First-principles data

1. MgHCl [P6<sub>3</sub>/mmc, #194], (11-20)-plane biaxial strain: +1.5%: B3LYP theoretical electronic band gap 4.61 eV
2. Zr<sub>3</sub>O [R-3c, #167], under uniaxial strain of +2.25% in the [11-20] direction: DFT-HSE06 theoretical electronic band gap 0.00 eV
3. SnGe<sub>2</sub>SSe<sub>5</sub> [Cm, #8], (001)-plane biaxial strain: +1.6%: HSE06+D3 theoretical electronic band gap 1.00 eV
4. ordered CuIn<sub>0.25</sub>Ga<sub>0.25</sub>Al<sub>0.5</sub>S<sub>2</sub> [Amm2, #38], under uniaxial strain of +2% in the [100] direction: DFT-r2SCAN theoretical electronic band gap 0.97 eV
5. Ba<sub>2</sub>ZnSbBi [Cmc2<sub>1</sub>, #36]: DFT-HSE06 theoretical electronic band gap 0.55 eV
6. Cs<sub>2</sub>UO<sub>4</sub> (cesium monouranate) [I4/mmm, #139], (001)-plane biaxial strain: +0.75%: DFT-HSE06 theoretical electronic band gap 3.68 eV
7. Bi4Sc4Se8TeS3 [Pm], on the lattice of Bi4As4Se8TeS3: r2SCAN0 theoretical electronic band gap 2.03 eV
8. La2YScO6 [P-6m2], -2% uniaxial strain along [0001]: DFT-HSE06 theoretical electronic band gap 3.04 eV
9. C30H32N2O2 [P-1]: non-SCC DFTB+LJ (tight binding) theoretical electronic band gap 1.18 eV
10. La<sub>2</sub>Ag<sub>3</sub>Pd [Pmm2, #25], in the La<sub>2</sub>Ag<sub>3</sub>Ni lattice: vdW-DF-cx theoretical electronic band gap 0.00 eV
11. C2H6IP [Pbca]: DFT (LDA) theoretical electronic band gap 2.80 eV
12. Fe<sub>2</sub>InSi [P4/mmm, #123], AFM, alternating (100) planes: DFT-PBEsol theoretical electronic band gap 0.00 eV
13. TaCo<sub>2</sub>Al<sub>5</sub> [I4/mmm, #139], under 6 GPa pressure: DFT-HSE06 theoretical electronic band gap 0.00 eV
14. C2H12B2N2 [P21/c]: HSE06+D3 theoretical electronic band gap 7.59 eV
15. CrRh<sub>12</sub>Zn<sub>3</sub> [P4/mmm, #123]: DFT-HSE06 theoretical electronic band gap 0.00 eV
16. FePt<sub>6</sub>Au [I4/mmm, #139]: DFT-PBEsol theoretical electronic band gap 0.00 eV
17. LiO<sub>2</sub>Br [P4<sub>2</sub>/ncm, #138]: DFT (LDA) theoretical electronic band gap 1.16 eV
18. FeMnPtPd<sub>2</sub>Ni<sub>3</sub> [Pm, #6]: DFT-r2SCAN theoretical electronic band gap 0.00 eV
19. Zr<sub>2</sub>AlO [P6<sub>3</sub>/mmc, #194]: DFT-HSE06 theoretical electronic band gap 0.00 eV
20. CHI<sub>3</sub> [P6<sub>3</sub>, #173], under 8 GPa pressure: HSE06+D3 theoretical electronic band gap 2.16 eV
21. V<sub>3</sub>Ag<sub>2</sub> [I4/mmm, #139], in the Ti<sub>3</sub>Ag<sub>2</sub> lattice: PBEsol+SOC theoretical electronic band gap 0.00 eV
22. In<sub>6</sub>NPAs<sub>4</sub> [Pm, #6]: HSE03 theoretical electronic band gap 0.00 eV
23. TiVO<sub>4</sub> [Pmn2<sub>1</sub>, #31]: DFT-HSE06 (remark: doubtful) theoretical electronic band gap 2.10 eV
24. Cu<sub>3</sub>AsSSe<sub>3</sub> [Cm, #8]: DFT-HSE06 theoretical electronic band gap 0.00 eV
25. Cu<sub>5</sub>NiSn<sub>2</sub> [R3m, #160]: DFT-HSE06 theoretical electronic band gap 0.00 eV
26. Cu2P2O7 [P21/c]: DFT-HSE06 theoretical electronic band gap 3.52 eV
27. Ge<sub>4</sub>Si<sub>7</sub>C [P3m1, #156], +1.5% biaxial strain in (0001), no Poisson relaxation: DFT-HSE06 theoretical electronic band gap 0.00 eV
28. Pb<sub>2</sub>CoTeO<sub>6</sub> [R-3, #148], under uniaxial strain of +3.6% in the [0001] direction: DFT-HSE06 theoretical electronic band gap 3.42 eV
29. KPF<sub>6</sub> (potassium hexafluorophosphate) [R-3, #148], sheared by +3.6% between the [0001] and [11-20] axes: DFT-HSE06 theoretical electronic band gap 9.74 eV
30. Hf4FeCuP2 [Pm], +3% uniaxial strain along [001], other dimensions held: AM05 theoretical electronic band gap 0.00 eV
31. InGa7Te2Se6 [P3m1], at 6 GPa: rev-vdW-DF2 theoretical electronic band gap 0.00 eV
32. C<sub>5</sub>H<sub>6</sub>IN<sub>3</sub>O<sub>2</sub> [P2<sub>1</sub>2<sub>1</sub>2<sub>1</sub>, #19], under 0.5 GPa pressure: MN12-SX theoretical electronic band gap 2.51 eV [lab value: C5H6IN3O2 (P212121) at ambient pressure: optical gap 2.53 eV (UV-Vis transmission cutoff)]